Simulation summary

Sr4Au4AsP3 (Imm2) by DFT (r2SCAN) → harmonic mean of the directional hole effective masses 0.131 mₑ
LaMgNi2Ga2 (C2/m) by DFT (PBEsol) → N(E) within ~0.4 eV of E_F 0.646 states/eV per atom, highest zone-center phonon frequency of the computed cell 313.4 cm-1
cubic antiperovskite Ca3SnO, -0.75% (111) biaxial strain by vdW-DF2 → lowest optical phonon frequency at Γ (imaginary shown as negative) 101.9 cm-1
NbSe2 (P42/mnm), at 2.5 GPa by BLYP → V/N 25 Å³ per atom [expt.: NbSe2 (P-6m2) at ambient pressure: volume 21.56 Å³/atom (diffraction)]
CsRbSn2O3 (R-3m) by SevenNet-l3i5 (machine-learned potential) → bulk modulus B 23 GPa
TiNiSb (P4/nmm) by SevenNet-l3i5 (machine-learned potential) → shear modulus (VRH average) 34.10 GPa, modulus of elasticity (Hill average) 93.65 GPa, elastic stiffness constant C11 138.1 GPa, elastic stiffness constant C12 90.70 GPa, elastic stiffness constant C13 115.7 GPa, elastic stiffness constant C33 263.6 GPa
NbPt2 (Immm) by r2SCAN+D3(BJ)+SOC → V/N 16 Å³ per atom [expt.: volume 15.60 Å³/atom (diffraction)]
WMoS4 (P-6m2) by PBEsol on HSE06 bands + spin-orbit coupling → μ_h in the basal plane at 300 K 696.8 cm²/(V s), c-axis hole mobility at 300 K 407.3 cm²/(V s), hole mobility along the stress direction at 300 K 696.8 cm²/(V s), average hole mobility perpendicular to the stress at 300 K 552.1 cm²/(V s)
Ca2La4CoNi3 (Cm), +1% biaxial strain in the (001) plane by HSE12s → V/N 27 Å³ per atom
NaAgHgGeSSe3 (P1), +2% biaxial strain in the (010) plane by v2-sregTM → calculated energy band gap 0.4 eV
Sc4SnO8 (C2/m) by DFT (LDA) → harmonic mean of the directional hole effective masses 4.184 mₑ
titanium trialuminide (Pm-3m), external pressure of 12 GPa by GW (G0W0@PBEsol) → N(E) within ~0.2 eV of E_F 0.571 states/eV per atom, average Fermi velocity 5.415 10⁵ m/s